Calculated properties

crystal, space group, functional, remark, result, measured
PdMnF5, "P-1, no. 2", DFT (r2SCAN), -, largest atomic moment 3.31 μB; magnetisation 0.49 T; lead of parallel spins over the best other order 4 meV per magnetic atom, -
Sn2FeFrO6, "P-31m, no. 162", r²SCAN+U, -, largest atomic moment 4.03 μB; magnetisation 0.00 T; lead of parallel spins over the best other order -2 meV per magnetic atom, -
monoclinic MnBiO3, "C2/c, no. 15", DFT (r2SCAN), -, largest atomic moment 3.80 μB; magnetisation 0.76 T; size of the spin polarisation at Fermi level 100 %; lead of parallel spins over the best other order 53 meV per magnetic atom, "saturation moment per atom = 0.72 μB (monoclinic distorted perovskite, ceramic, 5 K, magnetometry); MnBiO3 (monoclinic perovskite, C2): ordered moment = 3.2 μB (for Mn, 20 K, neutron powder diffraction)"
2H-NbS2, -, r²SCAN+rVV10, -, largest atomic moment 0.44 μB; size of the spin polarisation at Fermi level 71 %, -
ThMn2Si4O12, "P4/nbm, no. 125", r²SCAN+U+rVV10, -, largest atomic moment 4.25 μB; magnetisation 0.00 T; lead of parallel spins over the best other order -2 meV per magnetic atom, -
K3V7O16, Cm, r²SCAN+U, -, largest atomic moment 1.31 μB; magnetisation 0.14 T; lead of parallel spins over the best other order 2 meV per magnetic atom, -
FeCs3O3, "P63/m, no. 176", r²SCAN+rVV10, -, largest atomic moment 3.37 μB; magnetisation 0.32 T, -
Cu2Li3O4, "C2/m, no. 12", DFT (r2SCAN), the magnetic order is undecided, largest atomic moment 0.36 μB; size of the spin polarisation at Fermi level 100 %, -
CsIrP2O8, "C2/m, no. 12", DFT (r2SCAN), -, largest atomic moment 0.71 μB; magnetisation 0.00 T; lead of parallel spins over the best other order -75 meV per magnetic atom, -
CuMnVO4, Imma, DFT (r2SCAN), -, largest atomic moment 4.11 μB; magnetisation 0.00 T; lead of parallel spins over the best other order -11 meV per magnetic atom, -
FeNiOF3, "Pmn21, no. 31", r²SCAN+U, -, largest atomic moment 3.87 μB; magnetisation 0.00 T; lead of parallel spins over the best other order -123 meV per magnetic atom, -
MnSiN2, "Pna21, no. 33", DFT (r2SCAN), -, largest atomic moment 3.86 μB; magnetisation 0.00 T; lead of parallel spins over the best other order -264.4 meV per magnetic atom, -